Calculated properties

The S_O defect in I1 K1 O6 Pt1 [P312] (1/18 substitution) was studied in r²SCANh, where its calculated largest energy gap near the Fermi level equals 2.796 eV and its calculated HOMO-LUMO gap equals 2.796 eV.
A neutral H vacancy in Sr2AlO3H [I4mm] (35-atom cell) was studied in LDA, where its calculated largest energy gap near the Fermi level equals 1.825 eV and its calculated HOMO-LUMO gap equals 0.459 eV.
Within DD-PBE0, the P_O defect (4-fold site) in La4 O12 Ti3 [R-3] (1/24 substitution) is found to have a calculated largest energy gap near the Fermi level of 1.548 eV, a calculated HOMO-LUMO gap of 1.548 eV, a cell spin magnetic moment of 1 μ_B and a max. atomic spin moment ms of 0.532 μ_B. As measured, undoped La4 O12 Ti3 (R-3) has a band gap of 3.95 eV (powder, diffuse reflectance onset).
Within HSE06, Mg2Si [Fm-3m] is found to have a calculated largest energy gap near the Fermi level of 0.574 eV and a calculated HOMO-LUMO gap of 0.574 eV. Experiment gives Mg2Si (Fm-3m) a band gap of 0.77 eV (antifluorite, 0 K).
The Rb_Cs defect in Ca1 Cs2 F4 [I4/mmm] (1/10 substitution) was studied in r²SCAN50, where its calculated largest energy gap near the Fermi level equals 11.73 eV and its calculated HOMO-LUMO gap equals 11.73 eV.
Within r2SCAN, the N_P^× defect (site 1 of 2) in Al6 As1 N3 P2 [Pm] (24-atom host supercell) is found to have a calculated largest energy gap near the Fermi level of 0.282 eV and a calculated HOMO-LUMO gap of 0.282 eV.
Within HSE06, the In_Mo defect in Cr1 Mo1 O6 V2 [R3] (1/4 substitution) (remark: not the ground state; doubtful) is found to have a calculated largest energy gap near the Fermi level of 1.944 eV, a calculated HOMO-LUMO gap of 1.944 eV, a cell spin magnetic moment of 19 μ_B and a max. atomic spin moment ms of 2.831 μ_B.
Within HSE06, the Xe_i^× defect in ordered Ga0.8Al0.2P [R3m] (40-atom host supercell) is found to have a calculated largest energy gap near the Fermi level of 0.969 eV and a calculated HOMO-LUMO gap of 0.969 eV.
Hg substituting for Ag (site 2 of 2) in NaScAg2Cl6 [R3] (1 in 8) was studied in PBEsol, where its calculated largest energy gap near the Fermi level equals 1.335 eV and its calculated HOMO-LUMO gap equals 0.203 eV.
Within mBEEF, the Br_O defect (site 3 of 3) in thortveitite (Sc2Si2O7) [C2/m] (1/21 substitution) is found to have a calculated largest energy gap near the Fermi level of 4.559 eV and a calculated HOMO-LUMO gap of 0.166 eV.
Within HSE06, the Cu_Zn defect (site 4 of 5) in Mg1 S4 Se2 Zn5 [Cm] (1/10 substitution) is found to have a calculated largest energy gap near the Fermi level of 2.531 eV and a calculated HOMO-LUMO gap of 0.000 eV.
Within r2SCAN, Ag substituting for Cu in K5CuSb2 [R-3m] (1 in 4) is found to have a calculated largest energy gap near the Fermi level of 1.258 eV and a calculated HOMO-LUMO gap of 1.258 eV.
Within HSE06, Cl substituting for Se (site 2 of 2) in Pb6SSe3Te2 [C2/m] (11.1% Cl) is found to have a calculated largest energy gap near the Fermi level of 0.979 eV and a calculated HOMO-LUMO gap of 0.000 eV.
Within HISS, the Cd_i^× defect in ordered Mg0.5Cd0.5S [Pmc2_1] (32-atom host supercell) is found to have a calculated largest energy gap near the Fermi level of 1.905 eV and a calculated HOMO-LUMO gap of 1.905 eV.
As substituting for S in LuSBr [Pmmn] (1 in 8) was studied in HSE06+D3(BJ), where its calculated largest energy gap near the Fermi level equals 1.813 eV, its calculated HOMO-LUMO gap equals 1.145 eV, its cell spin magnetic moment equals 1 μ_B and its max. atomic spin moment ms equals 0.501 μ_B.
Within DD-r²SCANH, the In_Al defect in Al1 Lu1 O3 [Imma] (1/8 substitution) is found to have a calculated largest energy gap near the Fermi level of 7.257 eV and a calculated HOMO-LUMO gap of 7.257 eV.